Simulation summary

With BLYP, we obtain for Re₂C (P6₃/mmc) a formation energy from the elements of 0.05 eV/atom.

Calculations on Lu₅Ge₃ (P6₃/mcm) with r2SCAN+D3 yield an atomic volume of 22.4 A^3/atom.

With revPBE+D3, we obtain for VCo₃ (P6₃/mmc) a net magnetic moment μ of 0.00 μB/atom.

With r2SCANh, we obtain for B1 KF a cell parameter a of 5.310 Å. When it is measured, a = 5.34 Å (rock-salt, powder X-ray diffraction).

With OFR2, we obtain for Ir₂S₃ (Pbcn) a formation energy from the elements of -0.45 eV/atom. Experimentally, it has a formation enthalpy of -234 kJ/mol.

Calculations on zircon ErVO₄ with r2SCAN+D3 yield a rigidity modulus μ of the isotropic aggregate of 57.9 GPa, an isotropic Young's modulus of 154 GPa, an orientation-averaged Poisson's ratio of 0.333, an elastic stiffness constant C11 of 283 GPa, an elastic stiffness constant C12 of 56.6 GPa and an elastic stiffness constant C13 of 94.8 GPa. In the lab, it shows a C11 of 256.6 GPa (Brillouin scattering), a C12 of 53 GPa (Brillouin scattering) and a C13 of 79 GPa (Brillouin scattering).

With BEEF-vdW, we obtain for Zn₂PN₃ (Cmc2₁) an atomic volume of 10.8 A^3/atom.

With BLYP, we obtain for BaLa₂In₂Se₇ (Pbam) an atomic volume of 30.5 A^3/atom.

With PET-OMat (a learned potential that was trained on PBE), at its own relaxed structure and not DFT's, we obtain for rutile SnO2 (P42/mnm) an atomic volume of 12.6 A^3/atom. In experiments on SnO2 (P42/mnm), the volume is 11.91 Å³/atom (diffraction).

Calculations on fcc Ca (Fm3̄m) with HSEsol yield a Debye temperature θ_D of 240 K. As measured, it has a Debye temperature of 228.9 K (calorimetric, T^3 term of the low-temperature heat capacity).

With HSE06+D3, we obtain for PrH2 (Fm-3m) a formation energy from the elements of -0.76 eV/atom. Experimentally, it has a formation enthalpy of -49.8 kcal/mol (from dissociation pressures).

With HSE06, we obtain for trigonal Te a calculated bandgap energy of 0.89 eV. Experimentally, it has a band gap of 0.33 eV (298 K).